Simulation summary

With HSE06+D3, we obtain for silicon diselenide (Ibam, No. 72) (uniaxial [100] strain of +1.5%) a calculated energy gap of 2.96 eV. Measurements on unstrained SiSe2 (phase not stated) find a band gap of 2.4 eV.

With HISS, we obtain for CdMn3O4 (R-3m, No. 166) a calculated energy gap of 3.44 eV.

With LAK, we obtain for BaMgAg2As2O8 (P-3) (on the lattice of BaMgAg2V2O8) a calculated energy gap of 2.57 eV.

Calculations on COTe (R3m, No. 160) with DSH yield a calculated energy gap of 5.57 eV.

Calculations on GaRhMo3V3 (R3, No. 146) with MGGAC yield a calculated energy gap of 0.00 eV.

Calculations on Al2Ga2S5Se (C2) with HSE06 yield a calculated energy gap of 2.08 eV.

Calculations on yttrium dodecaboride (Fm-3m, No. 225) with optB86b-vdW yield a calculated energy gap of 0.00 eV. In the lab, YB12 (Fm-3m) shows a band gap of 0 eV (a metal, no gap).

With SCAN0, we obtain for KRbCs4P2 (P-6m2, No. 187) a calculated energy gap of 1.27 eV.

With r2SCAN, we obtain for orthorhombic PdTi martensite (uniaxial [100] strain of -2.4%) a calculated energy gap of 0.00 eV.

Calculations on RaP2O6 (P-31m, No. 162) with HSE06 yield a calculated energy gap of 6.01 eV.

With r2SCAN, we obtain for YbNaF3 (Pm-3m, No. 221) (remark: 4f levels left out) a calculated energy gap of 5.87 eV.

Calculations on InLiNaSbS4 (P2/m, No. 10) with revPBE0 yield a calculated energy gap of 2.39 eV.

With rSCAN, we obtain for a 2D form of lead diiodide (biaxial in-plane strain ε = -1%) a calculated energy gap of 2.90 eV.

Calculations on Se2S (C2, No. 5) with TASK yield a calculated energy gap of 1.79 eV.

Calculations on Zr3Sr4O10 (I4/mmm, No. 139) (uniaxial [100] strain of +3%) with HSE06 yield a calculated energy gap of 4.69 eV.

With PBEsol, we obtain for Mg3Cd5Se6Te2 (R3m, No. 160) a calculated energy gap of 0.20 eV.

Calculations on ZrSeS (P-4m2, No. 115) (uniaxial [100] strain of +1%) with SCAN0 yield a calculated energy gap of 1.57 eV. As measured, unstrained ZrSeS (alloy, P-3m1) has a band gap of 1.32 eV (optical absorption).

Calculations on MnCo3Fe4 (Pmmm, No. 47) with r²SCAN+SOC yield a calculated energy gap of 0.00 eV.

Calculations on Pd2BaSb2 (I4/mmm, No. 139) (+3.6% strain along [100], no Poisson relaxation) with HSEsol yield a calculated energy gap of 0.00 eV.

With TASK, we obtain for ZnCd2SSe2 (Cmc21, No. 36) (uniaxial [100] strain of -1.2%) a calculated energy gap of 2.42 eV.

Calculations on MnNiSe2O8 (P-3m1) with PBEsol (remark: not the ground state; doubtful: two programs disagree under PBEsol) yield a calculated energy gap of 0.51 eV.

Calculations on Cd2ZnMg3S4Se2 (P1, No. 1) with HSE06 yield a calculated energy gap of 3.23 eV.

With mBJ, we obtain for CO2-III (Cmce) (at 6 GPa) a calculated energy gap of 8.56 eV.

Calculations on Hf2NbV3N6 (P3m1, No. 156) with PBEsol+DMFT yield a calculated energy gap of 0.00 eV.

With HSE06, we obtain for Ni2CoWMoSi4 (C2, No. 5) (P = 4 GPa) a calculated energy gap of 0.00 eV.

Calculations on VKN2 (Fd-3m, No. 227) with PBEsol yield a calculated energy gap of 0.58 eV.

Calculations on C18H10Cl2N2 (P21/c) with HSE06+D3 yield a calculated energy gap of 2.92 eV.

With LDA, we obtain for Ga3IrNb2 (R-3m, No. 166) a calculated energy gap of 0.00 eV.

With HSE06, we obtain for Zn3Cr3O8 (R-3m, No. 166) (with the lattice vectors of Mo3Zn3O8) a calculated energy gap of 0.00 eV.

Calculations on Zn2SiTe4 (I-42m, No. 121) with BLYP yield a calculated energy gap of 1.26 eV.

With r²SCAN0, we obtain for In4NAs2Sb (P-4m2, No. 115) (remark: doubtful: the k-mesh, or the interpolation on it, may be too coarse) a calculated energy gap of 0.39 eV.

Calculations on Sn2S3Se (C2/m) with TPSS yield a calculated energy gap of 1.26 eV.